First-principles data

With r²SCAN+rVV10, we obtain for Al$_4$Te$_2$SeS in R3m a formation energy of -0.63 eV/atom.

Calculations on Ba2TiSnO6 in Fm-3m with r²SCAN+rVV10 (remark: doubtful) yield an electron effective mass of 3.02 m_e.

Calculations on Ga$_4$PdSc$_5$ in P4/mmm with hybrid DFT (HSE06) yield a lowest optical phonon at the zone centre (negative if imaginary) of 67.36 cm⁻¹.

With DFT (r2SCAN), we obtain for Mn$_4$N (tetramanganese nitride) in Pm-3m (remark: doubtful) a volume of 12.6 Å³/atom. In the lab, it shows a volume of 11.57 Å³/atom (diffraction).

Calculations on Co3N in P6322 (+1.6% biaxial strain in the (10-10) plane) with DFT (r2SCAN) yield a magnetic moment of 0.94 μB/atom.

With PBEsol+DMFT, we obtain for GaMo$_2$C MAX phase in P6$_3$/mmc (+4.5% shear strain between [1-100] and [11-20]) a largest lasting moment of a d shell in the paramagnet of 0.087 μB, a largest instantaneous moment of a d shell of 1.746 μB and a mass enhancement of the quasiparticles of 1.097.

With DFT (r2SCAN), we obtain for Cu$_2$GeAs$_2$ in I-42d a lattice constant a of 6.700 Å, a lattice constant c of 8.283 Å, a density of 6.245 g/cm³ and a mean distance to the nearest neighbour of 2.399 Å.

Calculations on CS$_2$ (carbon disulfide) in Pbcn (at 1.5 GPa) with r²SCAN-L (remark: doubtful: it includes the strain energy of another functional's geometry) yield an enthalpy relative to the P42/mnm structure of -9.61 meV/atom.

Calculations on AuNCO in Cmcm with rVV10 yield an electron effective mass of 0.90 m_e.

Calculations on AlPd$_6$Sb in Amm2 with optB88-vdW (remark: doubtful: it includes the strain energy of another functional's geometry) yield a formation energy of -0.38 eV/atom.

With DFT (r2SCAN), we obtain for NiCoPt$_6$Fe$_4$ in P4/mmm (at 2 GPa) a theoretical band gap of 0.00 eV.

With DFT (PBEsol), we obtain for Cu$_3$Ag$_5$ in P2/m a lowest optical phonon at the zone centre (negative if imaginary) of 57.01 cm⁻¹.

Calculations on PuS (plutonium monosulfide) in Pm-3m with DFT (PBEsol) yield a volume of 19.0 Å³/atom. Measurements on PuS (Fm-3m) find a volume of 21.27 Å³/atom (diffraction).

With hybrid DFT (HSE06), we obtain for CaIrGaSn in Cmc21 (at 2 GPa) a theoretical band gap of 0.00 eV.

With mBEEF, we obtain for cubic Laves phase YCo2 in Fd-3m (+1.6% biaxial strain in the (111) plane, other dimensions held) a density of states within about 0.2 eV of the Fermi level of 0.757 states/eV per atom, a spin polarisation near the Fermi level of -56.73 % and a largest spin moment on one atom of 1.290 μB.

With rev-vdW-DF2, we obtain for 1T-ZrTe2 in P-3m1 (+2.4% shear strain between [11-20] and [1-100]) a theoretical band gap of 0.00 eV.

Calculations on C$_2$Sb$_2$O$_6$S$_2$ in C2/c (at 6 GPa) with mBEEF yield a theoretical smallest direct gap of 1.982 eV.

With HSE06+D3, we obtain for tetragonal bismuth oxybromide in P4/nmm a theoretical smallest direct gap of 3.513 eV and a hole mass (harmonic mean over directions) of 0.944 m_e. Measurements on it find a smallest direct gap of 3.0 eV (293 K, optical absorption).

With DFT (LDA), we obtain for Cd$_3$Mg$_3$Se$_4$Te$_2$ in P3m1 a hole mass (harmonic mean over directions) of 0.277 m_e.

With hybrid DFT (HSE06), we obtain for Ag2CeN2 in P-3m1 (remark: doubtful) a theoretical smallest direct gap of 0.899 eV.

With HSE12s, we obtain for Li4Cu3 in I4/mmm a volume of 14.9 Å³/atom.

Calculations on TaW$_2$SiMo$_2$ in I4/mmm with DFT (r2SCAN) yield a volume of 15.5 Å³/atom.

With PET-OMat-S (machine-learned potential), we obtain for FeTi$_2$N in P6$_3$/mmc a shear modulus (Hill average) of 65.47 GPa, a Young's modulus (Hill average) of 170.6 GPa, an elastic constant C11 of 296.3 GPa, an elastic constant C12 of 110.5 GPa, an elastic constant C13 of 65.34 GPa and an elastic constant C33 of 240.1 GPa.

Calculations on C3H20N4O10 in Fmm2 (at 3 GPa) with rVV10 (remark: doubtful) yield a hole mass (harmonic mean over directions) of 5.291 m_e.

With EAM (force field), we obtain for Ag$_4$Au in I4/mmm (remark: without LO-TO splitting) a highest zone-center phonon of 163 cm-1.

Calculations on Sc5PSe4 in I4/m (-0.8% uniaxial strain along [100]) with MACE-MPA-0 (machine-learned potential) yield a volume of 20.1 Å³/atom.

Calculations on tetragonal CuPTe3 in P42/mnm, tetragonal with hybrid DFT (HSE06) yield a density of states within about 0.4 eV of the Fermi level of 0.347 states/eV per atom.

With hybrid DFT (HSE06), we obtain for ZnSiO$_3$ (zinc metasilicate) in Cmcm an onset of strong absorption (10 per μm) of 6.342 eV, a reflectance at 589 nm of 9.078 %, a refractive index at 589 nm of 1.863, an extinction coefficient at 589 nm of 0.000, a refractive index at 193 nm of 2.141 and an extinction coefficient at 193 nm of 0.164. Measurements on ZnSiO3 (amorphous) find a refractive index of 1.65 (at 589 nm).

Calculations on In$_6$AgSb in P4/mmm with MACE-MPA-0 (machine-learned potential) (remark: doubtful: it relaxed to a cell whose proportions differ from the given one's by over 8%) yield a formation energy of 0.04 eV/atom.

Calculations on HfSn2S2Se4 in Cm with vdW-DF-cx (remark: doubtful: it includes the strain energy of another functional's geometry) yield a formation energy of -0.78 eV/atom.

Calculations on Sn$_2$Na$_4$Ba$_2$SeS$_5$Te$_2$ in Cm with PET-OMat-S+D3(BJ) (machine-learned potential) (remark: without LO-TO splitting) yield a highest zone-center phonon of 333 cm-1.

With r²SCAN+rVV10, we obtain for UCo2Ni2In in Imm2 a density of states within about 0.4 eV of the Fermi level of 0.981 states/eV per atom.